First-principles data

A 2D slab of Hf4 S7 Se1 was studied in DFT (PBEsol), where its mean distance to the closest neighbouring atom equals 2.539 angstrom, its distance between the outermost atomic planes equals 3.082 angstrom, its cell length a equals 7.221 angstrom, its average distance between Se and its 3 nearest neighbours equals 2.662 angstrom and its average distance between S and its 3 nearest neighbours equals 2.532 angstrom.
Within r²SCAN+rVV10, a 2D slab of Bi2 Mn1 Te4 in R3̄m (1-layer) is found to have a computed band gap of 1.01 eV. Experiment gives Bi2 Mn1 Te4 (R-3m) a band gap of 0.06 eV (film, 2 layers, 7 eV laser ARPES).